{"formula": "wolframite-type nickel(II) molybdate", "sg": "No. 13", "case": "Al-on-Ni substitution (Al_Ni), substitution level 1/4", "xc": "r2SCAN+rVV10", "remark": "not the ground state", "computed widest gap near the Fermi level [eV]": 1.156, "computed gap between filled and empty levels [eV]": 0.000, "experiment": "undoped NiMoO4 (P2/c): band gap 1.7 eV (polycrystal, 295 K, optical reflectance edge)"}
{"formula": "InSb (indium monoantimonide)", "sg": "No. 63", "case": "Ga-on-In substitution (Ga_In) (site 1 of 2), doped with 16.7% gallium", "xc": "r2SCAN+D4+SOC", "density of states within about 0.4 eV of the Fermi level [states/eV per atom]": 0.374}